an independent-particle absorption spectrum (r2SCAN, shifted to HSE06's gap) run on B3AsSe6 (space group Pa-3, no. 205), gap: HSE06, wavelength: 405, thickness: 500 finished: computed absorption onset relative to the band gap = 0.18 eV, index of refraction at 405 nm = 2.63, double refraction for 405 nm light = 0.000
DFT (r2SCAN) run on Cd2Pt2La (space group I4/mmm, no. 139) finished: mass per unit volume = 11.40 g/cm3, formation energy with respect to competing phases = -11 meV per atom, cohesion energy = 4.28 eV/atom, density of states at the Fermi level = 0.45 per eV per atom
PBEsol, harmonic run on CuLi2BSb2 (space group P-4m2, no. 115), element: Sb finished: lowest non-acoustic phonon frequency at Γ using the PBEsol functional (negative values denote imaginary modes) = 91 1/cm, highest Γ-point phonon frequency without LO-TO splitting (PBEsol) = 423 1/cm, lowest cell-doubling zone-boundary phonon frequency from PBEsol (imaginary frequencies given as negative) = 52 1/cm, PBEsol minimum phonon frequency ω_min (negative if imaginary, otherwise set to 0) = 0 1/cm, maximum phonon frequency (PBEsol) = 434 1/cm, ⟨ωph⟩ from PBEsol = 240 1/cm
DFT (r2SCAN) run on Th2BP (space group R-3m, no. 166) finished: net magnetization = 0.0 μ_B/atom
r2SCAN+rVV10 run on NbLiSi2P4 (space group P63/mmc, no. 194) finished: mass per unit volume = 3.29 g/cm3, cohesion energy = 4.50 eV/atom, density of states at the Fermi level = 0.175 per eV per atom
r2SCAN with spin-orbit coupling run on SnCdTl2Te4 (space group I-42m, no. 121) finished: VB-edge spin splitting Δv from r2SCAN = 0.000 meV, r2SCAN-calculated Rashba SOC parameter α of the VB edge = 0.04 eV Å, r2SCAN spin splitting at the conduction band minimum = 3 meV, valley splitting at the valence band maximum (r2SCAN) = 0.000 meV
hybrid DFT (HSE06) run on Li2SnF6 (lithium hexafluorostannate) (space group P-31m, no. 162) finished: computed minimum vertical gap between the valence and conduction bands = 7.89 eV, mass per unit volume = 4.19 g/cm3, formation energy with respect to competing phases = -40 meV per atom
DFT (r2SCAN) run on LaAuAl (space group I41md) finished: cell volume per atom = 25 Å^3/atom
DFT (r2SCAN) run on ZrLiGe (space group P-62m, no. 189) finished: heat of formation = -0.6 eV/atom
a learned potential, on a structure that the potential relaxed and DFT didn't run on Be2Nb2B (space group Fdd2, no. 43) finished: equilibrium volume V0 from ML force field relaxation only (no DFT relaxation) = 11.20 Å^3/atom, MLIP formation energy (MLIP-relaxed structure, no DFT relaxation) = -0.276 eV/atom, MLIP energy above competing phases (MLIP-relaxed structure, no DFT relaxation) = 226 meV per atom
r2SCAN+rVV10 run on Mg3BN3 (space group P-6m2) finished: net magnetization = 0.0 μ_B/atom
r2SCAN+rVV10 run on AlLiK2As2 (space group Pmmn, no. 59) finished: net magnetization = 0.0 μ_B/atom
DFT (r2SCAN) run on NbAgK2O4 (space group Pmm2, no. 25) finished: heat of formation = -2.1 eV/atom
DFT-PBEsol run on ZrNiTe (space group F-43m, no. 216) finished: heat of formation = -0.4 eV/atom
Boltzmann equation in PET-MAD, on a structure that the potential relaxed and DFT didn't run on La2O2Se (lanthanum oxyselenide) (space group P-3m1, no. 164), temperature: 300 finished: mean LTC at 300 K (phonon Boltzmann equation, machine-learned force field) = 8.19 W m⁻¹ K⁻¹, largest principal value of the lattice thermal conductivity tensor at 300 K (machine learning interatomic potential, phonon BTE) = 8.68 W m⁻¹ K⁻¹, lowest directional lattice thermal conductivity at 300 K from the Boltzmann transport equation with a machine-learning interatomic potential = 7.21 W m⁻¹ K⁻¹, κL anisotropy (max/min) at 300 K from the phonon BTE with an ML potential = 1.20, average lattice thermal conductivity without isotope scattering at 300 K from the Boltzmann transport equation with a machine-learned interatomic potential = 8.32 W m⁻¹ K⁻¹, average phonon broadening relative to mode frequency at 300 K from the BTE with a machine-learning force field = 1.8 %
DFT (r2SCAN) run on wurtzstannite HgCu2GeS4 finished: cell volume per atom = 20 Å^3/atom [lab value: HgCu2GeS4 (I-42m): volume 19.84 Å³/atom (diffraction)]